We ran HSE06 on the (100) surface of As$_{2}$BaMnO$_{8}$ (C2/m) (t$_{film}$ = 12.1 Å) (remark: not the ground state) and found that its calculated band gap is 2.21 eV.
When the (110) surface of PtAg$_{3}$Zn$_{4}$ intermetallic (P4/mmm) (t$_{film}$ = 8.2 Å) is calculated with HSE06, the calculated band gap is 0.00 eV.
We ran r2SCAN on the (11-20) surface of ordered Hf$_{0.75}$Ti$_{0.25}$P (P3m1) (t$_{film}$ = 9.0 Å) and found that its calculated band gap is 0.00 eV.
When the (010) surface of Y6BiSe5 (C2/m) (12.3 Å film) is calculated with r2SCAN+SOC, the calculated band gap is 0.00 eV.
When the (100) surface of ZrMnGe2 (P4/nmm) (11.2 Å film) is calculated with LDA, the calculated band gap is 0.00 eV.
We ran PBEsol on the (110) surface of Pb$_{4}$SSe$_{4}$Sn (I4/m) (t$_{film}$ = 13.5 Å) and found that its calculated band gap is 0.64 eV.
When the (110) surface of Sc$_{5}$IrIn$_{4}$ intermetallic (P4/mmm) (t$_{film}$ = 8.9 Å) is calculated with PBEsol, the calculated band gap is 0.00 eV.
When Ni$_{3}$PtPd$_{3}$Al intermetallic (C2/c) is calculated with HSE06, the calculated band gap is 0.00 eV.
When the (100) surface of La$_{3}$Pt$_{3}$Ni intermetallic (Imm2) (t$_{film}$ = 8.1 Å) is calculated with HSE06, the calculated band gap is 0.00 eV.
We ran HSE06 on the (11-20) surface of BiKSSe (R3m) (t$_{film}$ = 6.2 Å) and found that its calculated band gap is 1.83 eV.
We ran r2SCAN on the (100) surface of V$_{8}$Cr intermetallic (I4/mmm) (t$_{film}$ = 4.4 Å) and found that its calculated band gap is 0.00 eV.
When YPtPdIn (F-43m) is calculated with r2SCAN+SOC, the calculated band gap is 0.00 eV.
We ran HSE06 on the (110) surface of zirconium aluminum nitride Zr$_{3}$AlN (Cmcm) (t$_{film}$ = 6.4 Å) and found that its calculated band gap is 0.00 eV.
When a (110) film of Pd$_{5}$Sn intermetallic (~9 Å thick ({111} of the parent cubic lattice), outermost Pd replaced by Pt) is calculated with HSEsol, the calculated band gap is 0.00 eV.
We ran HSE03 on Pd$_{4}$Au$_{2}$Cu$_{5}$ intermetallic (C2/m) and found that its calculated band gap is 0.00 eV.
When lithium hexafluorophosphate (Fm-3m) is calculated with EV93, the calculated band gap is 8.16 eV.
We ran HSE06 on RuZn$_{3}$ intermetallic (I4/mmm) and found that its calculated band gap is 0.00 eV.
When the (11-20) surface of CCuNb$_{2}$S$_{2}$ (P3m1) (t$_{film}$ = 6.6 Å) is calculated with PBEsol, the calculated band gap is 0.00 eV.
When the (110) surface of La$_{2}$ScAg intermetallic (P4mm) (t$_{film}$ = 10.0 Å) is calculated with HSE06, the calculated band gap is 0.00 eV.
We ran HSE12s on the (010) surface of copper germanium sulfide (Fdd2) (t$_{film}$ = 16.7 Å) and found that its calculated band gap is 1.59 eV. When bulk Cu2GeS3 (Cc) is measured, the band gap is 1.65 eV (powder, 295 K, quantum-efficiency edge).
We ran mBEEF on the (11-20) surface of barium indium germanide BaInGe (P3m1) (t$_{film}$ = 11.4 Å) and found that its calculated band gap is 0.00 eV.
When the (10-10) surface of PdNiSn intermetallic (P-62m) (t$_{film}$ = 12.2 Å) is calculated with r2SCAN, the calculated band gap is 0.00 eV.
When the (010) surface of strontium magnesium tin nitride SrMg$_{3}$SnN$_{4}$ (Cm) (t$_{film}$ = 6.9 Å) is calculated with HSEsol, the calculated band gap is 0.91 eV.
We ran PBEsol on the (11-20) surface of ordered Mg$_{0.5}$Hg$_{0.5}$S (R-3m) (t$_{film}$ = 3.9 Å) and found that its calculated band gap is 2.54 eV.
We ran HSE06 on the (11-20) surface of Sc$_{4}$Au$_{2}$AgGa intermetallic (R-3m) (t$_{film}$ = 11.9 Å) and found that its calculated band gap is 0.00 eV.
When CsHg2TlTe4 (I222) is calculated with HSE06, the calculated band gap is 1.69 eV.
We ran HSE06 on Zr2Ti2N3 (C2/m) and found that its calculated band gap is 0.00 eV.
When the (100) surface of YNi$_{2}$Al$_{2}$ intermetallic (I4/mmm) (t$_{film}$ = 5.9 Å) is calculated with r2SCAN+rVV10, the calculated band gap is 0.00 eV.
When Fe$_{3}$RuZn$_{12}$ intermetallic (Amm2) is calculated with HSE12s (remark: not the ground state), the calculated band gap is 0.00 eV.
When the (100) surface of hafnium tantalum molybdenum silicide Hf$_{2}$TaMoSi$_{2}$ (Pmn2$_{1}$) (t$_{film}$ = 7.0 Å) is calculated with r2SCAN, the calculated band gap is 0.00 eV.
We ran HSE06 on the (110) surface of BaMg$_{3}$ intermetallic (Fm-3m) (t$_{film}$ = 22.0 Å) and found that its calculated band gap is 0.00 eV.
When CsNa$_{2}$SSe$_{3}$Ta (Cm) is calculated with HSE06, the calculated band gap is 2.97 eV.